DFT results

At the DFT-PBEsol level, Al3Co2Ni3 (Amm2) (2.5 GPa) shows a net moment of 0.1 μB per atom.
At the r²SCAN+D3(BJ) level, α-arsenic tritelluride (C2/m) ([001], [010] shear strain component = +1.5%) shows an energy relative to the unstrained cell of 0.729 meV/atom and a shear stress of 0.537 GPa.
According to SevenNet-l3i5 (machine-learned potential), NbMo5Ir2 (P-4m2) has a lowest optical phonon at the zone centre (negative if imaginary) of 75.52 cm⁻¹.
At the DFT (LDA) level, 1T-SnSe2 (P-3m1) (+1.5% biaxial strain in the (10-10) plane) shows a hole mass (harmonic mean over directions) of 0.428 m_e.
At the DFT (r2SCAN) level, L12 Fe3Ga (Pm-3m) (-1% uniaxial strain along [110]) shows a density of states within about 0.2 eV of the Fermi level of 0.389 states/eV per atom, a mean Fermi velocity of 3.602 10⁵ m/s, a spin polarisation near the Fermi level of -42.89 %, a largest spin moment on one atom of 2.590 μB, an energy relative to the unstrained cell of 0.612 meV/atom and a uniaxial stress, positive in tension of -1.796 GPa. Experimentally, unstrained Fe3Ga (Fm-3m) has an ordered moment of 2.5 μB (for Fe).
At the r²SCAN+D4 level, Au2BrCl3Cs3I (I-4m2) (remark: doubtful: it includes the strain energy of another functional's geometry) shows an energy of formation of -1.3 eV per atom.
According to GFN1-xTB (tight binding), Al4As6BGa (P3m1) has a shear modulus (Hill average) of 29.20 GPa, a Young's modulus (Hill average) of 77.51 GPa, an elastic constant C11 of 115.0 GPa, an elastic constant C12 of 57.44 GPa, an elastic constant C13 of 46.41 GPa and an elastic constant C33 of 142.9 GPa.
At the DFT (r2SCAN) level, LaO6V2 (C2/m) (constrained to the ScV2O6 lattice) shows a net moment of 0.1 μB per atom.
At the DFT-PBEsol level, Cs2Li2O4Rh (Immm) (+2% biaxial strain parallel to (001)) shows a volume of 16 Å³ per atom.
According to r²SCAN+D3(BJ), C2N2Te (Cmce) (at 1.5 GPa) has a computed band gap of 3.2 eV.
At the r²SCAN+D3(BJ) level, Ga3In5Se8 (P3m1) (+2% axial strain along [11-20] at fixed cross-section) shows a mean distance to the nearest neighbour of 2.573 Å, a shortest distance from Se to its first shell of neighbours of 2.507 Å and a longest distance from Se to its first shell of neighbours of 2.632 Å.
At the rVV10 level, skippenite (Bi2Se2Te) shows a computed band gap of 0.4 eV. Experimentally, Bi2Se2Te (alloy, R-3m) has a band gap of 0.25 eV (ARPES at 10-80 K).
According to hybrid DFT (HSE06), MoS8Ti2Zr (P2/m) (uniaxial strain ε = -2.25% along [100]) has a density of states within about 0.4 eV of the Fermi level of 0.103 states/eV per atom, a spin polarisation near the Fermi level of 73.05 % and a largest spin moment on one atom of 1.470 μB.
At the DFT (r2SCAN) level, GaSc3 (P63/mmc) shows a volume of 21 Å³ per atom.
At the DFT (LDA) level, BaZnIn6 (P4/mmm) (remark: doubtful: it includes the strain energy of another functional's geometry) shows an energy of formation of -0.2 eV per atom.
At the HSE03 level, N2RbV (Fd-3m) shows a lowest optical phonon at the zone centre (negative if imaginary) of -68.32 cm⁻¹.
At the rVV10 level, C6H6N4O2 (P-1) (+1% biaxial strain parallel to (100)) (remark: doubtful) shows a mean electron mass of 2.54 electron masses.
According to hybrid DFT (HSE06), Rh2V (I4/mmm) has a lowest optical phonon at the zone centre (negative if imaginary) of 109.2 cm⁻¹.
According to DFT (r2SCAN), GeRb2Se4Zn (P42/mcm) has an energy relative to the I-42m order of 139.3 meV/atom.
At the PBEsol+DMFT level, Ag4ScTi (P4/mmm) (constrained to the ScTiCu4 lattice) shows a largest lasting moment of a d shell in the paramagnet of 0.422 μB, a largest instantaneous moment of a d shell of 1.716 μB and a mass enhancement of the quasiparticles of 1.455.
At the DD-r²SCANH level, GeO6TaY (P312) shows a computed band gap of 5.9 eV.
At the DFT (r2SCAN) level, cubic Laves phase Co2Ti shows a Poisson's ratio (Hill average) of 0.284, a longitudinal speed of sound in a polycrystal of 7.018 km/s, a transverse speed of sound in a polycrystal of 3.853 km/s and an elastic Debye temperature of 560.5 K.
At the DFT (r2SCAN) level, B2 rhodium aluminide (-1% biaxial strain parallel to (110)) shows a volume of 13 Å³ per atom.
According to rVV10, C6H4BCl3N2Se (C2/m) (4.5 GPa) has a volume of 12 Å³ per atom. Experimentally, C6H4BCl3N2Se (C2/m) at ambient pressure has a volume of 14.43 Å³/atom (296 K, diffraction).